We ran LDA on epsilon-InSe (P-6m2) and found that its atomic volume is 27.7 A^3/atom.

We ran PET-MAD-S 1.6 (machine-learned potential) on CuCa2O3 (Immm) (+1% [001] uniaxial strain) and found that its atomic volume is 12.4 A^3/atom. In the lab, unstrained CuCa2O3 (Immm) shows a volume of 12.56 Å³/atom (diffraction).

We ran r²SCAN+SOC on Ga6CuLa (P4/mmm) and found that its atomic volume is 18.5 A^3/atom.

We ran rev-vdW-DF2 on As2Se3 (P-3m1) and found that its atomic volume is 24.1 A^3/atom. As measured, As2Se3 (P21/c) has a volume of 25.93 Å³/atom (diffraction).

We ran HSE06 on Zn2CuMg (I4/mmm) and found that its atomic volume is 15.0 A^3/atom.

We ran SevenNet-0 (machine-learned potential) on chalcopyrite AgInS2 (I-42d) (+1% uniaxial strain along [100]) and found that its atomic volume is 25.4 A^3/atom. Experiment gives unstrained AgInS2 (I-42d) a volume of 24.16 Å³/atom (diffraction).

We ran r2SCAN on Cu2Ga2SSe3 (C2) and found that its atomic volume is 21.0 A^3/atom.

We ran PBEsol on NbAlBa2O6 (Fm-3m) (+1% [111] uniaxial strain) and found that its atomic volume is 12.6 A^3/atom.